Formula & Space group & Case & lab value & Theory & Remark & Result \\
\hline
Pb6AgZnLa10 & P-31m, #162 & - & - & HSE06 & - & volume 32.5 Å³ per atom \\
Zr3NO & R-3 & - & - & PBEsol & - & volume 14.1 Å³ per atom \\
nickel selenide & R-3m, #166 & nanosheet, thickness of 3 layers & - & optB86b-vdW & - & density of states within about 0.2 eV of the Fermi level 0.776 states/eV per atom \\
ordered Na2AgI2.5Cl0.5 & C2/m, #12 & - & - & PBEsol & - & bulk modulus 21 GPa \\
Al2Sr3Ge2 & Immm, #71 & (010) slab, 4.8-Å-thick slab & - & r²SCAN & - & surface energy 0.80 J/m² \\
CuGaSiO4 & I212121 & Sb substituting for Si, 1 in 4 & - & rev-vdW-DF2 & - & net spin moment of the cell 1 μB; largest spin moment on one atom 0.349 μB \\
Sn2GeSi9 & P1, #1 & Al-for-Sn substitution (Al_Sn) (next to 2 Ge and 2 Si), 1 out of 4 & - & r²SCAN & doubtful & substitution energy -0.05 eV \\
PbMgS2 & C2/m, #12 & (100) slab, 22.5-Å-thick slab & - & PBEsol & - & computed smallest direct gap 1.577 eV \\
Ag2Pd & Pnma, #62 & (001) slab, 18.1-Å-thick slab & - & HSE06 & - & computed band gap 0.00 eV \\
Zr5NO2 & - & (110) film, about 10 Å thick (on the ordered crystal's own axes) & - & HSE06 & - & density of states within about 0.2 eV of the Fermi level 0.452 states/eV per atom \\
MnCuGa & P-6m2 & - & - & PET-OMat-S (machine-learned potential) & - & lowest optical phonon at the zone centre (negative if imaginary) 43.44 cm⁻¹ \\
CuIr2Nb & I4/mmm, #139 & Fe-for-Cu substitution (Fe_Cu), 20% Fe doping & - & HSE06 & - & density of states within about 0.4 eV of the Fermi level 0.361 states/eV per atom; spin polarisation near the Fermi level -2.43 %; net spin moment of the cell 3.406 μB; largest spin moment on one atom 3.427 μB \\
Co2PtNiAl2 & P4mm & - & - & r²SCAN & - & net magnetic moment 0.27 μB per atom \\
nitinol & P4/nmm, #129 & - & TiNi (P21/m): volume = 13.64 Å³/atom (diffraction) & r²SCAN & - & volume 13.4 Å³ per atom \\
Ga5Sr & P6/mmm, #191 & (11-20) slab, 11.4-Å-thick slab & - & r2SCAN+SOC & doubtful & density of states within about 0.2 eV of the Fermi level 0.446 states/eV per atom \\
ordered In0.4Ga0.6P0.8As0.2 & Cm, #8 & (010) slab, 4.0-Å-thick slab & - & r²SCAN & - & surface energy 0.59 J/m² \\
HgCs2Br & Cmcm, #63 & (001) slab, 10.3-Å-thick slab & - & r²SCAN & - & density of states within about 0.2 eV of the Fermi level 0.489 states/eV per atom \\
scheelite hafnium germanate & - & - & - & DSH & - & computed widest gap near the Fermi level 7.437 eV; computed gap between filled and empty levels 7.437 eV \\
LuAP & Imma, #74 & Ge-for-Al substitution (Ge_Al), 1 out of 8 & - & HSE06 & - & computed widest gap near the Fermi level 6.194 eV; computed gap between filled and empty levels 0.000 eV \\
CuRh5Sc2B2 & P4/mbm, #127 & Ni-for-Cu substitution (Ni_Cu), 1 out of 4 & - & PBEsol & - & substitution energy 0.29 eV \\
In3Yb & Pm-3m, #221 & (111) slab, 13.2-Å-thick slab & - & r²SCAN & doubtful & density of states within about 0.2 eV of the Fermi level 1.158 states/eV per atom \\
Au4Sc & I4/m, #87 & (001) slab, 6.0-Å-thick slab & - & r2SCAN+SOC & doubtful & density of states within about 0.2 eV of the Fermi level 0.376 states/eV per atom \\
PtY2Si3 & P6/mmm, #191 & Co-for-Pt substitution (Co_Pt), 1 out of 4 & - & LDA & - & density of states within about 0.4 eV of the Fermi level 0.372 states/eV per atom \\
BaPt2Ga2 & P4/nmm & (100) surface, 6.7 Å film & - & r²SCAN & - & surface energy 0.79 J/m² \\